DFT results

| crystal | space group | method | result | lab value |
|---|---|---|---|---|
| Co3MnO6 | R3 | PBE | magnetic moment per atom 0.20 μ_B/atom | - |
| Na4FeO4 (sodium ferrate(IV)) | No. 15 | r²SCANh | atomic volume 13.6 Å³/atom | Na4FeO4 (P-1): volume = 13.48 Å³/atom (diffraction) |
| β-RbCrCl3 | C2/m | r²SCAN+U | atomic volume 27.1 Å³/atom | - |
| antifluorite Rb2O | Fm-3m | r²SCAN+U+rVV10 | calculated density 4.14 g cm⁻³ | density = 4 g/cm³ |